Simulation summary

NbLiN$_2$ (space group R$\bar{3}$m)
functional: r²SCAN+rVV10
heat of formation: -1.05 eV per atom

P2H4S (space group Cmcm)
functional: r²SCAN+D4
net magnetic moment μ: 0.00 μ_B/atom

MoWCr$_2$O$_8$ (space group C2)
functional: DFT-r2SCAN
net magnetic moment μ: 0.00 μ_B/atom

MoLa$_2$LiO$_6$ (space group P2$_1$/c)
functional: DFT-r2SCAN
maximum local magnetic moment: 0.48 μ_B
saturation magnetic polarisation J$_s$: 0.09 T

GaPN$_2$ (space group I$\bar{4}$2d)
functional: DFT-r2SCAN
volume: 12.0 Å3/atom

MgTe (space group F-43m)
functional: DFT-HSE06
theoretical minimum direct band gap: 3.28 eV
theoretical E$_g$ (with SOC): 2.99 eV
D$_{calc}$: 3.73 g/cm3
energy relative to competing phases: -505 meV per atom
observed: band gap 3.67 eV (2 K), band gap 3.5 eV (quoted in the Experimental column of Table 1); MgTe (wurtzite, P63mc): density 3.85 g/cm³

Ni$_4$Co$_2$B$_3$ (space group I4/mcm)
functional: DFT-r2SCAN
volume: 8.6 Å3/atom

CrRb$_3$Cl$_5$ (space group C2/c)
functional: r²SCAN+U+rVV10
volume: 28.9 Å3/atom

half-Heusler TiPdSn (space group F-43m)
functional: DFT-r2SCAN
D$_{calc}$: 7.72 g/cm3
energy relative to competing phases: -104 meV per atom
E$_{coh}$ per atom: 4.65 eV per atom

CrNaRb$_2$Cl$_6$ (space group Fm$\bar{3}$m)
functional: r²SCAN+U+rVV10
volume: 25.4 Å3/atom

Mn$_2$Sr$_3$O$_8$ (space group R$\bar{3}$m)
functional: r²SCAN+U
D$_{calc}$: 4.66 g/cm3
energy relative to competing phases: 30 meV per atom

CrMnLiF$_6$ (space group P$\bar{3}$1c)
functional: r²SCAN+U
volume: 11.2 Å3/atom